tetragonal Fe$_{2}$PtNi [I4/mmm, tetragonal]; MACE-MPA-0 (machine-learned potential); elastic constant C$_{44}$: 106.1 GPa; Hill-averaged Poisson ratio: 0.316; polycrystalline longitudinal sound velocity: 4.949 km s⁻¹; polycrystalline shear wave velocity: 2.566 km s⁻¹; Debye characteristic temperature from elastic data: 365.5 K
orthorhombic W$_{2}$MoN$_{3}$ [Amm2, orthorhombic], +3% biaxial strain in the (010) plane; BLYP; V/N: 11.2 A^3/atom
rhombohedral YAlO$_{3}$ [R32, rhombohedral]; DFT (r2SCAN) (remark: without LO-TO splitting); ω$_{max}$(Γ): 716 cm⁻¹
1T-FeCl2 [P-3m1]; vdW-DF; magnetic moment: 1.33 μB/atom [expt.: FeCl2 (R-3m): saturation moment per atom = 1.467 μB (single crystal, in a saturating field, 4.2 K, saturation magnetisation above the metamagnetic transition)]
trigonal ordered Ge$_{0.625}$Si$_{0.375}$ [P3m1, trigonal], +3.6% uniaxial strain along [1-100]; DFT (PBEsol); V/N: 22.1 A^3/atom
monoclinic Th$_{2}$N$_{2}$BrCl [P2$_{1}$/m, monoclinic], +1.5% biaxial strain in the (001) plane; MACE-MPA-0 (machine-learned potential); V/N: 21.1 A^3/atom
W3Mo2Si10 [Fmmm], +1.5% uniaxial strain along [100]; DFT (PBE); mean density of states in a window of roughly ±0.4 eV centred on E$_{F}$: 0.123 states/eV per atom
6H-SiC [P63mc], +1% biaxial strain in the (0001) plane; SevenNet-l3i5 (machine-learned potential); energy difference ΔE with respect to the unstrained lattice: 3.199 meV atom⁻¹; mean in-plane stress σ$_{∥}$ (positive = tensile): 4.824 GPa
monoclinic Ge$_{2}$SiN$_{4}$ [P2$_{1}$/m, monoclinic]; DFT (PBE) (remark: doubtful); formation energy per atom: -0.32 eV per atom
trigonal ordered Ga$_{0.25}$Al$_{0.75}$N [P3m1, trigonal], -0.8% uniaxial strain along [0001]; DFT (PBEsol); minimum optical phonon frequency ω$_{min}$ at the Γ point (imaginary modes negative): 130.8 cm⁻¹; ε$_{∞}$ (isotropic average): 4.824; polarization-averaged long-wavelength refractive index: 2.196; birefringence Δn (n$_{e}$ − n$_{o}$): 0.041
GeBi2Sb2Te7 [P3m1], -1.6% biaxial strain in the (0001) plane; optB88-vdW; electron effective mass: 0.13 m0
Ba2TiSnO6 [Pmm2]; DFT (PBEsol); formation energy per atom: -2.74 eV per atom